DFT results

KSbSe₂ (P-1) by PBE+D3 -> volume 29.7 Å³ per atom [experiment: volume = 30.48 Å³/atom (diffraction)]